{"compound": "tetragonal Hg2SnSe4", "space_group": "I-4, tetragonal", "system": "(001) biaxial strain, ε = -1%", "method": "LDA", "lattice constant a [Å]": 5.671, "lattice constant c [Å]": 11.54, "density [g/cm³]": 7.477, "mean distance to the nearest neighbour [Å]": 2.579, "shortest distance from Se to its first shell of neighbours [Å]": 2.551, "longest distance from Se to its first shell of neighbours [Å]": 2.650, "experiment": "unstrained Hg2SnSe4 (thiogallate (defect chalcopyrite), I-4): a = 5.78 Å, density 7.13 g/cm³ (calculated from lattice parameters, X-ray)"}
{"compound": "monoclinic GeCSi6", "space_group": "Cm, monoclinic", "method": "r2SCAN", "lattice constant a [Å]": 12.22, "lattice constant b [Å]": 3.659, "lattice constant c [Å]": 6.418, "density [g/cm³]": 2.977, "mean distance to the nearest neighbour [Å]": 2.149, "β of the conventional cell [°]": 100.1}
{"compound": "BaSrTi2O6", "space_group": "Fm-3m", "method": "PBE", "lattice constant a [Å]": 7.969, "density [g/cm³]": 5.469, "mean distance to the nearest neighbour [Å]": 2.157}
{"compound": "tetragonal PbClBr", "space_group": "P4/nmm, tetragonal", "method": "PBE", "lattice constant a [Å]": 5.129, "lattice constant c [Å]": 7.234, "density [g/cm³]": 5.629, "mean distance to the nearest neighbour [Å]": 3.122}
{"compound": "orthorhombic NiCoPt2", "space_group": "Cmmm, orthorhombic", "system": "(010) biaxial strain, ε = -2%", "method": "PBEsol", "lattice constant a [Å]": 5.237, "lattice constant b [Å]": 7.393, "lattice constant c [Å]": 2.617, "density [g/cm³]": 16.64, "mean distance to the nearest neighbour [Å]": 2.616, "shortest distance from Ni to its first shell of neighbours [Å]": 2.616}
{"compound": "L10 CoNi", "space_group": "P4/mmm, tetragonal", "system": "external pressure of 5 GPa", "method": "PBEsol", "lattice constant a [Å]": 2.410, "lattice constant c [Å]": 3.507, "density [g/cm³]": 9.587, "mean distance to the nearest neighbour [Å]": 2.410, "shortest distance from Ni to its first shell of neighbours [Å]": 2.410, "longest distance from Ni to its first shell of neighbours [Å]": 2.445}
{"compound": "InGa3Sb4", "space_group": "R3m", "method": "PBE", "lattice constant a [Å]": 4.473, "lattice constant c [Å]": 43.81, "density [g/cm³]": 5.322, "mean distance to the nearest neighbour [Å]": 2.709, "shortest distance from Ga to its first shell of neighbours [Å]": 2.687, "longest distance from Ga to its first shell of neighbours [Å]": 2.723}
{"compound": "Mg2LuLaFe2", "space_group": "Pnma", "method": "PBE", "lattice constant a [Å]": 7.483, "lattice constant b [Å]": 4.005, "lattice constant c [Å]": 17.14}
{"compound": "Cs2Rb3Fe3O6", "space_group": "I-42d", "method": "PBE+U", "lattice constant a [Å]": 8.976, "lattice constant c [Å]": 15.16}
{"compound": "trigonal ordered AlTe0.5Se0.25S0.25", "space_group": "P3m1, trigonal", "system": "(0001) biaxial strain, ε = +0.8%", "method": "PBE+D3(BJ)", "lattice constant a [Å]": 3.891, "lattice constant c [Å]": 16.37, "density [g/cm³]": 3.669, "mean distance to the nearest neighbour [Å]": 2.523, "shortest distance from Se to its first shell of neighbours [Å]": 2.499, "longest distance from Se to its first shell of neighbours [Å]": 2.499}
{"compound": "orthorhombic Fe3CoB2", "space_group": "Fmm2, orthorhombic", "method": "LDA", "lattice constant a [Å]": 4.088, "lattice constant b [Å]": 6.920, "lattice constant c [Å]": 7.001, "density [g/cm³]": 8.320, "mean distance to the nearest neighbour [Å]": 2.084, "shortest distance from B to its first shell of neighbours [Å]": 2.044}
{"compound": "orthorhombic BaPbCuO3", "space_group": "Imm2, orthorhombic", "system": "external pressure of 2.5 GPa", "method": "PBEsol", "lattice constant a [Å]": 3.579, "lattice constant b [Å]": 4.022, "lattice constant c [Å]": 12.96, "density [g/cm³]": 8.117, "mean distance to the nearest neighbour [Å]": 2.131, "mean distance from the Ba site to its 7 nearest neighbours [Å]": 2.690}
{"compound": "Mg5Zn3S8", "space_group": "R3m", "system": "at 10 GPa", "method": "PBE", "lattice constant a [Å]": 3.515, "lattice constant c [Å]": 71.03, "density [g/cm³]": 3.763, "mean distance to the nearest neighbour [Å]": 2.500, "shortest distance from Mg to its first shell of neighbours [Å]": 2.503, "longest distance from Mg to its first shell of neighbours [Å]": 2.573}
{"compound": "ScAlO3 perovskite", "space_group": "Pnma, orthorhombic", "system": "-1.5% axial strain in the [001] direction", "method": "PBEsol", "lattice constant a [Å]": 5.241, "lattice constant b [Å]": 7.248, "lattice constant c [Å]": 4.851, "density [g/cm³]": 4.323, "mean distance to the nearest neighbour [Å]": 1.918, "shortest distance from Al to its first shell of neighbours [Å]": 1.874, "experiment": "ScAlO3 (Pnma): a = 5.232, b = 7.205, c = 4.937 Å (283 K, diffraction, on the paper's own axes); unstrained ScAlO3 (perovskite, Pnma): density 4.28 g/cm³"}
{"compound": "orthorhombic Ta2Nb4AsP5", "space_group": "Imm2, orthorhombic", "system": "(001) biaxial strain, ε = -1.5%", "method": "PBEsol", "lattice constant a [Å]": 3.277, "lattice constant b [Å]": 3.292, "lattice constant c [Å]": 34.61, "density [g/cm³]": 8.570, "mean distance to the nearest neighbour [Å]": 2.511, "shortest distance from Nb to its first shell of neighbours [Å]": 2.502}
{"compound": "orthorhombic RuCoPdNi", "space_group": "Pmmm, orthorhombic", "method": "PBE", "lattice constant a [Å]": 3.537, "lattice constant b [Å]": 3.774, "lattice constant c [Å]": 3.888, "density [g/cm³]": 10.40, "mean distance to the nearest neighbour [Å]": 2.586, "shortest distance from Ni to its first shell of neighbours [Å]": 2.586}
{"compound": "rhombohedral RbLaF4", "space_group": "R-3m, rhombohedral", "system": "(0001) biaxial strain, ε = +1.6%", "method": "LDA", "lattice constant a [Å]": 4.218, "lattice constant c [Å]": 21.00, "density [g/cm³]": 4.624, "mean distance to the nearest neighbour [Å]": 2.407, "shortest distance from Rb to its first shell of neighbours [Å]": 2.739, "longest distance from Rb to its first shell of neighbours [Å]": 3.022}
{"compound": "rhombohedral PtCu2Al2", "space_group": "R3m, rhombohedral", "method": "PBE", "lattice constant a [Å]": 2.822, "lattice constant c [Å]": 30.86, "density [g/cm³]": 8.805, "mean distance to the nearest neighbour [Å]": 2.587}
{"compound": "rhombohedral Al4Hf3C6", "space_group": "R-3m, rhombohedral", "system": "(0001) biaxial strain, ε = -1.5%", "method": "PBEsol", "lattice constant a [Å]": 3.252, "lattice constant c [Å]": 48.98, "density [g/cm³]": 7.947, "mean distance to the nearest neighbour [Å]": 2.090, "shortest distance from Al to its first shell of neighbours [Å]": 1.908, "longest distance from Al to its first shell of neighbours [Å]": 2.202}
{"compound": "trigonal In3As2Sb", "space_group": "P3m1, trigonal", "method": "PBEsol", "lattice constant a [Å]": 4.409, "lattice constant c [Å]": 10.81, "density [g/cm³]": 5.620, "mean distance to the nearest neighbour [Å]": 2.665}
{"compound": "tetragonal KInHf2O6", "space_group": "P4/mmm, tetragonal", "system": "external pressure of 5 GPa", "method": "r2SCAN", "lattice constant a [Å]": 4.025, "lattice constant c [Å]": 8.032, "density [g/cm³]": 7.744, "mean distance to the nearest neighbour [Å]": 2.159}
{"compound": "Hf3Zr", "space_group": "Pmm2", "system": "-2.4% biaxial strain in the (010) plane", "method": "PBEsol", "lattice constant a [Å]": 3.093, "lattice constant b [Å]": 5.119, "lattice constant c [Å]": 5.350, "density [g/cm³]": 12.28, "mean distance to the nearest neighbour [Å]": 3.084, "shortest distance from Hf to its first shell of neighbours [Å]": 3.079}
{"compound": "orthorhombic CsRbPt3S4", "space_group": "Fmm2, orthorhombic", "method": "r2SCAN", "lattice constant a [Å]": 6.440, "lattice constant b [Å]": 10.95, "lattice constant c [Å]": 13.54, "density [g/cm³]": 6.482, "mean distance to the nearest neighbour [Å]": 2.646}
{"compound": "hexagonal HgS", "space_group": "P63mc, hexagonal", "method": "PBEsol", "lattice constant a [Å]": 4.165, "lattice constant c [Å]": 13.60, "density [g/cm³]": 7.565, "mean distance to the nearest neighbour [Å]": 2.549, "shortest distance from Hg to its first shell of neighbours [Å]": 2.549, "longest distance from Hg to its first shell of neighbours [Å]": 2.556, "experiment": "HgS (phase not stated): density 8.1 g/cm³"}
{"compound": "NbFeSb", "space_group": "F-43m", "method": "PBE", "lattice constant a [Å]": 5.957, "density [g/cm³]": 8.502, "mean distance to the nearest neighbour [Å]": 2.579, "experiment": "a = 5.949 Å (polycrystal, 95.1% dense, X-ray diffraction)"}
{"compound": "MoGe2", "space_group": "Pnma", "method": "PBEsol", "lattice constant a [Å]": 6.323, "lattice constant b [Å]": 3.435, "lattice constant c [Å]": 8.550, "density [g/cm³]": 8.630, "mean distance to the nearest neighbour [Å]": 2.577, "shortest distance from Mo to its first shell of neighbours [Å]": 2.562, "experiment": "a = 6.343, b = 3.451, c = 8.582 Å (diffraction, on the paper's own axes); MoGe2 (β, MoSi2 type, I4/mmm): density 8.91 g/cm³ (X-ray)"}
{"compound": "rhombohedral MgNiO2", "space_group": "R-3m, rhombohedral", "system": "(0001) biaxial strain, ε = -2.4%", "method": "PBEsol", "lattice constant a [Å]": 2.908, "lattice constant c [Å]": 14.46, "density [g/cm³]": 5.412, "mean distance to the nearest neighbour [Å]": 2.063, "shortest distance from Ni to its first shell of neighbours [Å]": 2.072, "longest distance from Ni to its first shell of neighbours [Å]": 2.072}
{"compound": "monoclinic ordered HgSe0.2Te0.8", "space_group": "Cm, monoclinic", "system": "(001) biaxial strain, ε = +1%", "method": "PBEsol", "lattice constant a [Å]": 15.27, "lattice constant b [Å]": 4.612, "lattice constant c [Å]": 11.13, "density [g/cm³]": 7.857, "mean distance to the nearest neighbour [Å]": 2.764, "shortest distance from Hg to its first shell of neighbours [Å]": 2.672}
{"compound": "orthorhombic AlB2N3", "space_group": "Cmcm, orthorhombic", "system": "external pressure of 8 GPa", "method": "rev-vdW-DF2", "lattice constant a [Å]": 2.652, "lattice constant b [Å]": 14.30, "lattice constant c [Å]": 5.770, "density [g/cm³]": 2.751, "mean distance to the nearest neighbour [Å]": 1.479, "shortest distance from Al to its first shell of neighbours [Å]": 1.712}
{"compound": "monoclinic CoNi3Si4", "space_group": "Pm, monoclinic", "system": "external pressure of 4 GPa", "method": "PBE", "lattice constant a [Å]": 5.219, "lattice constant b [Å]": 3.179, "lattice constant c [Å]": 5.704, "density [g/cm³]": 6.094, "mean distance to the nearest neighbour [Å]": 2.269, "shortest distance from Si to its first shell of neighbours [Å]": 2.255}
{"compound": "trigonal MgCuSe2", "space_group": "P3m1, trigonal", "method": "PBE", "lattice constant a [Å]": 4.039, "lattice constant c [Å]": 6.779, "density [g/cm³]": 4.262, "mean distance to the nearest neighbour [Å]": 2.462, "shortest distance from Se to its first shell of neighbours [Å]": 2.435, "longest distance from Se to its first shell of neighbours [Å]": 2.623}
{"compound": "monoclinic TlTi5Se8", "space_group": "C2/m, monoclinic", "system": "external pressure of 3 GPa", "method": "PBE", "lattice constant a [Å]": 18.58, "lattice constant b [Å]": 3.518, "lattice constant c [Å]": 9.053, "density [g/cm³]": 6.223, "mean distance to the nearest neighbour [Å]": 2.582, "shortest distance from Tl to its first shell of neighbours [Å]": 3.397, "experiment": "TlTi5Se8 (C2/m): a = 18.773, b = 3.583, c = 9.107 Å (diffraction, on the paper's own axes)"}